DFT results

YP5 (P21/m) / r2SCAN+rVV10 / volume 20.2 Å³/atom
NbTcO4 (I41md) / r²SCAN / volume 11.3 Å³/atom
Ta5OsB4 (P4/m) / PBE / volume 12.3 Å³/atom
Pt2Sn3 (P63/mmc) / r²SCAN / volume 21.6 Å³/atom [measured: volume 21.08 Å³/atom (diffraction)]
CaF2 (P42/mnm) / r²SCAN / volume 15.8 Å³/atom [measured: CaF2 (Fm-3m): volume 13.59 Å³/atom (298 K, diffraction)]
CaTl2Pb2 (C2/m) / r2SCAN+rVV10 / volume 29.0 Å³/atom
TlSr2TaO6 (R-3) / r2SCANh / volume 13.9 Å³/atom
K2PdO2 (Immm) / r²SCAN / volume 16.1 Å³/atom
Rb5In4I9 (P-3m1) / r²SCAN / volume 47.2 Å³/atom
NaSr2IO6 (P21/c) / PBE / volume 14.3 Å³/atom
Nb5Si3 (I4/mcm) / PBE / volume 16.1 Å³/atom [measured: volume 16.03 Å³/atom (diffraction)]
As2S3IBr2 (P1) / r2SCAN+D4 / volume 29.9 Å³/atom
Ag5Zn2Fe3O10 (C2/m) / r²SCAN / volume 12.1 Å³/atom
BeBrF (Cmc21) / HSE06 / volume 22.3 Å³/atom
Tb2Cu5Zn2 (Cmc21), no spin / PBE / volume 16.2 Å³/atom
Sr2InSbO6 (P21/c) / r²SCAN / volume 13.4 Å³/atom
LuTa4B5 (Cmcm) / PBE / volume 12.4 Å³/atom
La2Pt2GeSi5 (P4mm) / PBEsol / volume 18.3 Å³/atom
Rb2HfF6 (P-3m1) / r2SCAN+rVV10 / volume 16.5 Å³/atom [measured: volume 17.43 Å³/atom (diffraction)]
LiCuBeS2 (Fdd2) / r2SCANh / volume 15.3 Å³/atom
CrNbVO6 (Cmmm) / r2SCAN+U / volume 10.5 Å³/atom
HfTaVO6 (P312) / PBE / volume 11.6 Å³/atom
Ca2NiN2 (I4/mmm) / r²SCAN / volume 15.3 Å³/atom [measured: volume 15.56 Å³/atom (297 K, diffraction)]
Ba3Mn2Fe2O8 (P-4) / r²SCAN / volume 17.2 Å³/atom